Calculated properties

rhombohedral SiC₃ (R3m), neutral carbon vacancy (next to 4 C), under -0.75% of biaxial strain in the (0001) plane ({111} on the underlying cubic axes), 28-atom cell | WC | computed widest gap near the Fermi level 0.499 eV | computed gap between filled and empty levels 0.000 eV
In2SeS (R3m) | PBE+D3(BJ) | bulk modulus 28 GPa
tetragonal TiIrO₄ (P4̄2₁m), neutral oxygen vacancy (next to 1 Ir and 2 Ti), 24-atom cell | r2SCAN | mean outward shift of the defect site's first shell of neighbours 0.219 Å | largest shift of a host atom 0.343 Å
trigonal Ni₂In₃ (P3̄m1) | PBE | energy of formation -0.17 eV/atom; vs lab value: formation enthalpy = -104 kJ/mol (at 298 K)
L10 CoPt (110) (P4/mmm), 9.5 Å film | PBE | work function 5.07 eV
NiB, (001)-oriented film, about 9 Å thick, with C for the outermost B | revPBE | density of states within about 0.2 eV of the Fermi level 0.507 states/eV per atom
orthorhombic Cu₂Al₃ (001) (Immm), 6.9 Å film | PBEsol | density of states within about 0.2 eV of the Fermi level 0.292 states/eV per atom
M'-YTaO₄ (010), 16.3 Å film | PBE (remark: doubtful: it includes the strain energy of another functional's geometry) | surface energy 0.54 J/m2
hexagonal Gd2O3 (P-3m1), (0001) surface, 5.8 Å film | r2SCAN | largest spin moment on one atom 6.750 μB
monoclinic MgCd₂HgSe₄ (010) (Cm), 4.3 Å film | PET-MAD-S 1.6 (machine-learned potential) | surface energy 0.31 J/m2
monoclinic TaWMoS₆ (Cm), neutral sulfur vacancy (site 4 of 6), 27-atom cell | rev-vdW-DF2 | mean outward shift of the defect site's first shell of neighbours -0.014 Å | largest shift of a host atom 0.079 Å
monoclinic Sc₂TiSiO₇ (010) (Cm), 4.3 Å film | PW91 | ionization energy 5.08 eV